Simulation summary

[r2SCAN+rVV10] hexagonal Rb2Na3CuAs2 [P63/mmc]: cell volume per atom = 28.9 A^3/atom
[r2SCAN] tetragonal SrRu4Ge6 [I-42m]: cell volume per atom = 17.9 A^3/atom
[r2SCAN] monoclinic Mn2Rh3Pt4 [C2/m]: cell volume per atom = 14.5 A^3/atom
[r2SCAN] rhombohedral Ni3CuSi6 [R-3m]: cell volume per atom = 13.1 A^3/atom
[r2SCAN+rVV10] cubic La4AsSe3 [Pm-3m]: cell volume per atom = 28.4 A^3/atom
[r2SCAN+rVV10] monoclinic Y4BiAs2Se [P2/m]: cell volume per atom = 25.9 A^3/atom
[r2SCAN+rVV10] BaTaSe3 [P21/c]: cell volume per atom = 27.5 A^3/atom
[r2SCAN] cubic CaAg [Pm-3m]: cell volume per atom = 25.0 A^3/atom; vs lab value: CaAg (Cmcm): volume = 27.05 Å³/atom (diffraction)
[r2SCAN] tetragonal LaZn2Al2 [I4/mmm]: cell volume per atom = 20.1 A^3/atom; vs lab value: volume = 20.29 Å³/atom (diffraction)
[r2SCAN] monoclinic VMo2Cr6 [C2/m]: cell volume per atom = 13.6 A^3/atom
[r2SCAN] tetragonal Zr3Pt4Sb4 [I-42m]: cell volume per atom = 23.2 A^3/atom
[r2SCAN+U+rVV10] cubic Cs2MoCl6 (cesium hexachloromolybdate(IV)) [Fm-3m]: cell volume per atom = 29.4 A^3/atom; vs lab value: volume = 29.58 Å³/atom (293 K, diffraction)
[r2SCAN+rVV10] monoclinic TiTeSe4 [C2/m]: cell volume per atom = 25.2 A^3/atom
[r2SCAN+rVV10] HgOsO4 [C2/c]: cell volume per atom = 18.5 A^3/atom
[r2SCAN+rVV10] monoclinic CdSb2Se4 [C2/m]: cell volume per atom = 28.4 A^3/atom
[r2SCAN+U] cubic Sr8CaCu4Re3O24 [Pm-3m]: cell volume per atom = 12.8 A^3/atom; vs lab value: volume = 12.66 Å³/atom (diffraction)
[r2SCAN+rVV10] rhombohedral K3Sm3NpS8 [R-3m]: cell volume per atom = 28.2 A^3/atom
[r2SCAN] orthorhombic Dy2Al3Ge4 [Cmce]: cell volume per atom = 19.1 A^3/atom
[r2SCAN] rhombohedral La2YMg9 [R-3m]: cell volume per atom = 26.7 A^3/atom
[r2SCAN+rVV10] WMo3Te2Se6 [P3m1]: cell volume per atom = 21.8 A^3/atom
[r2SCAN] tetragonal Ti2Ni2Cu2InAl [P-4m2]: cell volume per atom = 13.6 A^3/atom
[r2SCAN+U] triclinic NiV11O18 [P1]: cell volume per atom = 10.1 A^3/atom
[r2SCAN+rVV10] monoclinic La6Sb3AsP2 [C2/m]: cell volume per atom = 31.4 A^3/atom
[r2SCAN+rVV10] monoclinic KGdGeSe4 [P21]: cell volume per atom = 28.3 A^3/atom